First-principles data

compound; space group; case; lab value; theory; remark; result
CrMoN2; P-3m1; -; -; MACE-MPA-0 (machine-learned potential); -; formation energy -0.43 eV per atom
cubic Laves phase ThIr2; -; -; Debye temperature = 230 K (calorimetric, T³ term of the low-temperature heat capacity); SevenNet-0 (machine-learned potential); -; "speed of sound (longitudinal, polycrystalline) 3.681 km/s; speed of sound (shear waves, polycrystal) 1.246 km/s; ΘD (elastic) 157.7 K"
ZrSiC2; P3m1; on the lattice of TiSiC2; -; DFT-PBEsol; without LO-TO splitting; highest Γ-point phonon frequency 949 cm-1
HfTi3Si4; P21/m; -1.5% uniaxial strain along [100]; -; DFT-PBE; -; V/N 15.4 Å^3/atom